Calculated properties

r²SCAN gives NbSiC2 [P3m1] (on the lattice of TiSiC2) an electronic density of states near the Fermi level (within about 0.2 eV) of 0.168 states/eV per atom.

PBEsol gives ordered Ga₀.₇₅Al₀.₂₅N [Cm, No. 8] a unit-cell parameter a of 11.65 angstrom, a b-axis length of 3.164 angstrom, a c lattice constant of 5.476 angstrom, a calculated density of 5.446 g/cm3, a ⟨d_NN⟩ of 1.919 angstrom and an angle between the a and c axes of the conventional cell of 118.0 deg.

HSE06@PBE predicts that Zn2STe [P3m1] has a calculated lowest direct band-gap energy E_dir of 1.012 eV.

PET-OMAD-S (machine-learned potential) gives Pt₂AgZn [P4/mmm, No. 123] an E_f of -0.3 eV atom⁻¹.

r²SCAN predicts that NaFeSn₂O₆ [C2/c, No. 15] (+0.8% equibiaxial strain in (001)) (remark: not the ground state) has a conduction-band effective mass of 2.12 m₀.

PET-OMat-S (machine-learned potential) predicts that Pb₂TiSnO₆ [I4mm, No. 107] (under 6 GPa pressure) has a volume of 13 Å^3/atom.

GW (G0W0 from PBE) predicts that HfSnS₂Se₂ [C2, No. 5] has a calculated E_gap of 2.1 eV.

r2SCAN+rVV10 gives In₂NiF₄ [I4/mmm, No. 139] (remark: not the ground state) a maximum local spin moment of 1.718 μB.

PBE gives LiPtF₆ [R3̄, No. 148] (-1% [0001] uniaxial strain) a unit-cell parameter a of 5.200 angstrom, a c lattice constant of 13.54 angstrom, a calculated density of 4.965 g/cm3, a ⟨d_NN⟩ of 1.938 angstrom, a minimum first-shell distance around Li of 2.041 angstrom and a largest Li–ligand distance in the first coordination shell of 2.041 angstrom. In the lab, unstrained LiPtF6 (R-3) shows a = 5.027, c = 13.656 Å (299 K, synchrotron powder XRD).

PBE+SOC gives L10 PtPd [P4/mmm, No. 123] (-0.75% equibiaxial strain in (001)) an electronic density of states near the Fermi level (within about 0.2 eV) of 1.666 states/eV per atom and an average Fermi velocity of 3.097 10⁵ m/s.

PBE gives Ni₄AuCuSn₂ [R3̄m, No. 166] an electronic density of states near the Fermi level (within about 0.2 eV) of 0.541 states/eV per atom.

PBEsol+SOC gives YAlN₂ [P6̄m2, No. 187] a conduction-band effective mass of 0.16 m₀.

PBEsol gives Na₈Ti₃SnO₁₂ [C2, No. 5] (under 4 GPa pressure) a volume of 11 Å^3/atom.

LDA predicts that Sn₃S₅Se [P3m1, No. 156] (remark: without LO-TO splitting) has a highest-frequency Γ mode without LO–TO splitting of 348 cm⁻¹.

LDA gives Ge₂BiSb₃Te₈ [R3m, No. 160] (-1% equibiaxial strain in (0001)) an electronic density of states near the Fermi level (within about 0.4 eV) of 0.399 states/eV per atom.

SevenNet-l3i5+D3(BJ) (machine-learned potential) predicts that ordered Sc₀.₅In₀.₅N [P4/mmm, No. 123] (-2% [110] uniaxial strain) (remark: without LO-TO splitting) has a highest-frequency Γ mode without LO–TO splitting of 480 cm⁻¹.

PBE gives RuNi₂Al₆ [P3̄m1, No. 164] an E_f of -0.4 eV atom⁻¹.

LDA gives In2PAs [P-4m2] (+1% biaxial strain in the (001) plane) a volume of 26 Å^3/atom.

r²SCAN gives BeZnSTe [Cm] (+1.6% biaxial strain in the (001) plane) a unit-cell parameter a of 12.90 angstrom, a b-axis length of 3.965 angstrom, a c lattice constant of 6.758 angstrom, a calculated density of 4.579 g/cm3, a ⟨d_NN⟩ of 2.284 angstrom and a minimum first-shell distance around S of 2.142 angstrom.

PBE gives Cd₂Bi₂O₇ [Fd3̄m, No. 227] an E_f of -0.9 eV atom⁻¹.

MACE-MPA-0 (machine-learned potential) gives PtNiAl3 [P3m1] (+0.8% uniaxial strain along [1-100]) a volume of 15 Å^3/atom.

LDA predicts that Mg₃Zn₂Cd₃Te₈ [Pm, No. 6] has an E_f of -0.5 eV atom⁻¹.

LDA gives silver antimony selenide (AgSbSe₂) [P4/mmm, No. 123] an electronic density of states near the Fermi level (within about 0.2 eV) of 0.276 states/eV per atom and an average Fermi velocity of 4.390 10⁵ m/s.

PBE gives ordered AuCl₀.₅Br₀.₅ [P3m1, No. 156] (remark: doubtful) a ⟨d_NN⟩ of 2.453 angstrom and a unit-cell parameter a of 4.041 angstrom.